K2BiAsSnS6 (space group P3), +1% biaxial strain in the (0001) plane by PET-OMat-S (machine-learned potential) → atomic volume 28.2 A^3/atom
spinel ZnCr2S4 (space group Fd-3m) by PET-OMat-S (machine-learned potential) → atomic volume 18.1 A^3/atom [experimental value: volume 17.72 Å³/atom (diffraction)]